Calculated properties

We ran GFN1-xTB (tight binding) on 8H-SiC (at 4 GPa) and found that its average volume per atom is 11.1 Å^3/atom. In experiments on SiC (8-layer polytype, P63mc) at ambient pressure, the volume is 10.34 Å³/atom (diffraction). When CdCN2 (R-3m, rhombohedral) (-1% biaxial strain in the (0001) plane) is calculated with PET-MAD-S 1.6 (machine-learned potential), the average volume per atom is 13.0 Å^3/atom. Measurements on unstrained CdCN2 (R-3m) find a volume of 13.10 Å³/atom (diffraction). We ran PET-MAD-S 1.6 (machine-learned potential) on BaAg3In (I4mm) and found that its average volume per atom is 26.2 Å^3/atom. We ran r²SCAN+rVV10 on Zn3NCl2I (Pm) and found that its average volume per atom is 21.3 Å^3/atom. When Sc5AlSb6 (R3) is calculated with DFT (PBEsol), the average volume per atom is 30.0 Å^3/atom. We ran DFT (PBEsol) on Rb3RhH6 (Fm-3m) and found that its average volume per atom is 16.0 Å^3/atom. We ran DFT (LDA) on In4AlN2Sb3 (R3m, rhombohedral) and found that its average volume per atom is 24.3 Å^3/atom. When TaCo2Ga (Fm-3m) (-3.6% biaxial strain in the (001) plane) is calculated with PET-OMat-S (machine-learned potential), the average volume per atom is 13.0 Å^3/atom. In the lab, unstrained TaCo2Ga (Fm-3m) shows a volume of 12.99 Å³/atom (diffraction). When AgIn3As2Se2 (P-4m2) is calculated with r²SCAN+D3(BJ)-ATM, the average volume per atom is 28.0 Å^3/atom. We ran hybrid DFT (HSE06) on Na4ZnAs2 (R-3m, rhombohedral) (-1.6% biaxial strain in the (0001) plane) and found that its average volume per atom is 26.5 Å^3/atom. When C2F6S (P2_1/m, monoclinic) is calculated with PBEsol+D3(BJ), the average volume per atom is 14.2 Å^3/atom. When Ca3AuAl3Si2 (P-62m, hexagonal) is calculated with SCAN, the average volume per atom is 20.0 Å^3/atom. When CsAcTeSe (R3m, rhombohedral) is calculated with rev-vdW-DF2, the average volume per atom is 41.6 Å^3/atom. When HfNCl (R-3m) is calculated with r²SCAN+rVV10+SOC (remark: doubtful: it relaxed to a cell whose proportions differ from the given one's by over 8%), the average volume per atom is 16.9 Å^3/atom. When ScZn3AlO6 (R3m, rhombohedral) is calculated with MACE-MPA-0 (machine-learned potential), the average volume per atom is 11.6 Å^3/atom. We ran hybrid DFT (HSE06) on Bi2O2Te (I4/mmm) (-1.6% biaxial strain in the (110) plane) and found that its average volume per atom is 19.6 Å^3/atom.